| Compound | Symmetry | System | Method | Remark | Result | observed |
|---|---|---|---|---|---|---|
| monoclinic In3P2As | Cm | - | DFT-r2SCAN | - | enthalpy of formation -0.4 eV atom⁻¹ | - |
| Ca2Cu2SbAs | Imma | - | DFT-r2SCAN | - | calculated density 5.269 g/cm³; ⟨d_NN⟩ 2.748 angstrom; lattice parameter a 6.093 angstrom; b 6.119 angstrom; c 13.66 angstrom; mean nearest-neighbour (NN) distance of arsenic for a coordination number of 4 2.560 angstrom | - |
| Sc4CS2 | Cmmm | on the lattice of Y4CS2 | DFT-HSE06 | - | electronic DOS in a window of about ±0.2 eV centered on the Fermi energy 0.614 states/eV per atom | - |
| rhombohedral MgAl2HfO6 | R3 | - | DFT-r2SCAN | - | lowest zone-centre optic mode frequency (negative when imaginary) 200.4 cm⁻¹ | - |
| tetragonal MgAl | P4/mmm | - | LDA+SOC | - | computed bandgap energy 0.0 eV | MgAl (phase not stated): band gap = 0 eV (metallic, no gap) |
| montroydite (HgO) | - | +1.12% [100]/[001] shear strain | HSE06+D3 | doubtful: two programs disagree under rVV10 | computed bandgap energy 2.6 eV | unstrained HgO (montroydite, Pnma): band gap = 1.9 eV |
| trigonal ordered Mo0.5W0.5SiC2 | P3m1 | - | RPA@r2SCAN | - | enthalpy of formation 0.2 eV atom⁻¹ | - |
| orthorhombic YAg | Cmcm | - | AM05 | - | volume 24 Å³/atom | YAg (Pm-3m): volume = 23.52 Å³/atom (diffraction) |
| TiIrRuCu | Pmmm | - | PET-OMAD-S (machine-learned potential) | without LO-TO splitting | highest-frequency Γ mode without LO–TO splitting 241 cm⁻¹ | - |
| GaB3N2P2 | Imm2 | - | PBEsol+D3(BJ) | - | directionally averaged hole effective mass (harmonic mean) 1.328 m_e | - |
| monoclinic Li2InYSe4 | P2/m | - | DFT-r2SCAN | - | volume 22 Å³/atom | - |
| hexagonal Mo4SiC2P | P-6m2 | - | DFT-PBEsol | - | volume 12 Å³/atom | - |
| rhombohedral Ca2AuB | R3m | - | SevenNet-l3i5 (machine-learned potential) | - | incompressibility 26 GPa | - |
| tetragonal BaCu2Se2 | I4/mmm | - | DFT-HSE06 | - | lattice parameter a 4.060 angstrom; c 13.21 angstrom; calculated density 6.442 g/cm³; ⟨d_NN⟩ 2.697 angstrom | a = 4.04, c = 13.185 Å (diffraction) |
| CsCl-type CoAl | - | biaxially strained by +3% in the (111) plane, cell otherwise fixed | MACE-MPA-0 (machine-learned potential) | - | lowest zone-centre optic mode frequency (negative when imaginary) 235.2 cm⁻¹ | - |
| orthorhombic CsRbAsBr5 | Imm2 | - | BLYP | - | orientationally averaged electronic relative permittivity ε_r,∞ 3.002; polarization-averaged long-wavelength refractive index 1.733 | - |
| rhombohedral CrZrCN | R3m | - | DFT-PBEsol | not the ground state | volume 10 Å³/atom | - |
| tetragonal In2AlNAs2 | I-4m2 | +1% isotropic strain within the (001) plane | DFT-r2SCAN | - | E_strained − E_unstrained 1.444 meV atom⁻¹; average in-plane stress (tensile positive) 1.091 GPa | - |
| hexagonal BaNiO3 | P63mc | - | DFT (LDA) | - | computed bandgap energy 1.0 eV | - |
| monoclinic ordered Zr0.5Ti0.5Te2 | C2/m | at 3 gigapascals | DFT (LDA) | - | lowest zone-centre optic mode frequency (negative when imaginary) 80.36 cm⁻¹ | - |
| orthorhombic ordered Sc0.75In0.25N | Pmmn | - | r2SCANh | - | computed lowest direct bandgap 1.662 eV | - |
| tetragonal Mg4AuTl | I422 | - | PET-OMat-S (machine-learned potential) | - | modulus of rigidity (Hill average) 11.34 GPa; Young's modulus E in the Hill approximation 31.38 GPa; elastic stiffness c11 63.80 GPa; elastic stiffness c12 47.33 GPa; elastic stiffness c13 34.61 GPa; elastic stiffness c33 51.50 GPa | - |
| trigonal Ti2Sn3S10 | P-3m1 | - | r2SCAN+D3(BJ) | - | lowest zone-centre optic mode frequency (negative when imaginary) 15.98 cm⁻¹ | - |
| rhombohedral F | R-3m | at 6 gigapascals | HSE06+D3 | - | computed lowest direct bandgap 5.411 eV | - |